Calculated properties

| compound | symmetry | case | functional | result | measured |
|---|---|---|---|---|---|
| ZrSiS | P4/nmm | (100) surface, 8.8 Å film | HSE06 hybrid DFT | theoretical band gap Eg 0.0 eV | bulk ZrSiS (tetragonal layered, P4/nmm): band gap 0 eV (metallic, no gap) |
| ZrSiC₂ | R3m | (112̄0) slab, 9.9 Å thick layer | DFT (PBEsol) | CBM depth below vacuum 2.9 eV | - |
| KTl₂Li₃I₃Br₃ | Cm | - | PET-MAD-S 1.6 (machine-learned potential) | mean atomic volume 31 Å3/atom | - |
| NbZrN2 | P-6m2 | - | DFT (PBEsol) | lattice parameter along the a axis 3.042 Å; c-axis lattice parameter 5.516 Å; density ρ 7.971 g/cm³; average distance from each atom to its closest neighbor 2.215 Å; minimum atomic pair distance r_min 2.197 Å | - |